First-principles data

## Mn5FeAu2N2 (manganese iron gold nitride) (space group I4/mmm, No. 139)
r²SCAN results
atomic volume: 12.8 A^3/atom

## Cr-Ru compound Cr8Ru (space group I4/mmm, No. 139), biaxially strained by +1.5% in the (001) plane
MACE-MPA-0 (machine-learned potential) results
atomic volume: 12.3 A^3/atom

## CuInSn6 (space group R-3), -2.4% uniaxial strain along [1-100]
HSE06 results
atomic volume: 26.1 A^3/atom

## ordered Ge0.6Sn0.4Se (space group I4/mmm, No. 139)
r²SCAN results
atomic volume: 24.9 A^3/atom

## Cd2SiTe4 (space group I-42m, No. 121)
HSE06 results
atomic volume: 35.0 A^3/atom

## 4H-silicon carbide, relaxed from P63mc polymorph 2
MS-B86bl results
atomic volume: 10.5 A^3/atom
measured: SiC (24-layer polytype, R3m): volume 10.37 Å³/atom (diffraction)

## BaCu3O4 (barium copper oxide) (space group Pm-3n, No. 223)
LDA results
atomic volume: 12.0 A^3/atom
measured: BaCu3O4 (Cmmm): volume 14.97 Å³/atom (diffraction)

## Mg3Nb2O8 (magnesium niobium oxide) (space group C2/m, No. 12)
r²SCAN results
atomic volume: 11.7 A^3/atom

## Ba3In2As2P2 (space group Cm, No. 8), biaxially strained by -0.75% in the (001) plane
SOGGA results
atomic volume: 28.5 A^3/atom

## C5H4N2O3Te2 (space group P-1, No. 2)
LDA results
atomic volume: 12.5 A^3/atom

## cesium lead triiodide (space group Cmcm, No. 63)
MACE-MPA-0 (machine-learned potential) results
atomic volume: 48.9 A^3/atom
measured: CsPbI3 (Pnma): volume 44.39 Å³/atom (293 K, diffraction)

## ZrPdGe (space group P63mc)
r²SCAN+SOC results
atomic volume: 17.8 A^3/atom

## 2H-ScCuO2
r²SCAN results
atomic volume: 12.8 A^3/atom
measured: volume 12.78 Å³/atom (200 K, diffraction)

## KInCl3 (potassium indium chloride) (space group R-3, No. 148)
GGA-PBEsol results
atomic volume: 30.4 A^3/atom

## GeSi5 (space group P2/c), +2% biaxial strain in the (001) plane
HSE06 results
atomic volume: 21.0 A^3/atom

## Zr2WRu3Si3 (zirconium tungsten ruthenium silicide) (space group Amm2, No. 38), biaxially strained by +3% in the (001) plane
SG4 results
atomic volume: 15.4 A^3/atom